Benchmark for NaLuS2 (R-3m)

### Lattice constant c
| source | value | notes |
|---|---|---|
| OFR2 | 19.64 Å | calculated |
| r²SCAN+rVV10 | 19.68 Å | calculated |
| DFT (r2SCAN) | 19.79 Å | calculated |
| hybrid DFT (HSE06) | 19.92 Å | calculated |
| optB86b-vdW | 19.77 Å | calculated |
| r²SCAN0 | 19.8 Å | calculated |
| MS2 | 19.78 Å | calculated |
| DFT-PBE | 20.03 Å | calculated |
| LAK | 19.76 Å | calculated |
| PBE+D3 | 19.57 Å | calculated |
| DFT-PBEsol | 19.76 Å | calculated |
| DFT (LDA) | 19.38 Å | calculated |
| B3LYP | 20.14 Å | calculated |
| PBE0 | 19.89 Å | calculated |
| experiment | 19.85 Å | 300 K, diffraction |
| experiment | 19.706 Å | 293 K, diffraction |

### Lattice constant a
| source | value | notes |
|---|---|---|
| DFT (r2SCAN) | 3.886 Å | calculated |
| r²SCAN+D4 | 3.875 Å | calculated |
| rVV10 | 3.911 Å | calculated |
| DFT-PBE | 3.905 Å | calculated |
| DFT (LDA) | 3.807 Å | calculated |
| B3LYP | 3.942 Å | calculated |
| DFT-PBEsol | 3.852 Å | calculated |
| vdW-DF3-opt2 | 3.869 Å | calculated |
| optB86b-vdW | 3.873 Å | calculated |
| vdW-DF-cx | 3.864 Å | calculated |
| revPBE | 3.942 Å | calculated |
| optB88-vdW | 3.889 Å | calculated |
| PBE0 | 3.898 Å | calculated |
| hybrid DFT (HSE06) | 3.9 Å | calculated |
| experiment | 3.885 Å | α-NaFeO2 type, X-ray diffraction |
| experiment | 3.891 Å | X-ray diffraction |

### Volume
| source | value | notes |
|---|---|---|
| DFT-PBEsol | 21.16 Å³/atom | calculated |
| PBE0 | 21.81 Å³/atom | calculated |
| PET-MAD-S 1.6+D3(BJ) (machine-learned potential) | 21.05 Å³/atom | calculated |
| DFT (r2SCAN) | 21.6 Å³/atom | calculated |
| RPBE | 22.98 Å³/atom | calculated |
| OFR2 | 20.97 Å³/atom | calculated |
| PET-MAD-S 1.6 (machine-learned potential) | 21.53 Å³/atom | calculated |
| MS2 | 21.32 Å³/atom | calculated |
| r²SCAN0 | 21.62 Å³/atom | calculated |
| hybrid DFT (HSE06) | 21.85 Å³/atom | calculated |
| DFT (LDA) | 20.27 Å³/atom | calculated |
| revPBE+D3 | 20.72 Å³/atom | calculated |
| PET-OMAD-S (machine-learned potential) | 21.23 Å³/atom | calculated |
| HSEsol | 21.24 Å³/atom | calculated |
| experiment | 21.69 Å³/atom | 300 K, diffraction |